Calculated properties

magnesium zinc gallium oxide (MgZnGa4O8) [F-43m], +2.4% biaxial strain in the (110) plane by PBE => density 5.278 g/cm³, mean distance to the nearest neighbour 2.021 Å, shortest distance from Mg to its first shell of neighbours 2.007 Å, longest distance from Mg to its first shell of neighbours 2.036 Å, strain normal to the (110) plane -1.582 %
OsTeSe [Pmn2_1] by PBEsol => density 10.73 g/cm³, mean distance to the nearest neighbour 2.507 Å, lattice constant a 3.940 Å, lattice constant b 6.176 Å, lattice constant c 5.049 Å, mean distance from the Os site to its 6 nearest neighbours 2.551 Å
intermetallic GaHg [P2_13], -2% uniaxial strain along [001] by PBE => density 9.630 g/cm³, mean distance to the nearest neighbour 2.949 Å, shortest distance from Ga to its first shell of neighbours 2.949 Å, longest distance from Ga to its first shell of neighbours 3.683 Å, mean transverse strain 1.125 %
tungsten antimonide (WSb2) [C2/m] by r²SCAN => density 10.98 g/cm³, mean distance to the nearest neighbour 2.791 Å, lattice constant a 10.04 Å, lattice constant b 3.609 Å, lattice constant c 8.229 Å, β of the conventional cell 119.9 °
ZnCdTe2 [I-42d] by PBEsol => density 5.803 g/cm³, mean distance to the nearest neighbour 2.679 Å, lattice constant a 6.300 Å, lattice constant c 12.49 Å, shortest distance from Cd to another atom 2.809 Å
Hg5S2Se2Te [I-4m2] by r²SCAN => density 7.661 g/cm³, mean distance to the nearest neighbour 2.651 Å, lattice constant a 4.386 Å, lattice constant c 30.48 Å, mean distance from the Hg site to its 4 nearest neighbours 2.673 Å
In4NAs3 [Pmm2] by LDA => density 6.156 g/cm³, mean distance to the nearest neighbour 2.375 Å, lattice constant a 4.043 Å, lattice constant b 8.202 Å, lattice constant c 5.678 Å, mean distance from the N site to its 4 nearest neighbours 2.219 Å
potassium silver oxide (KAgO) [I4/mmm] by r²SCAN => density 4.100 g/cm³, mean distance to the nearest neighbour 2.261 Å, lattice constant a 9.843 Å, lattice constant c 5.450 Å, mean distance from the K site to its 4 nearest neighbours 2.708 Å; vs experiment: a = 9.925, c = 5.458 Å (diffraction); KAgO (tetragonal, I-4): density = 4.01 g/cm³ (directly measured density)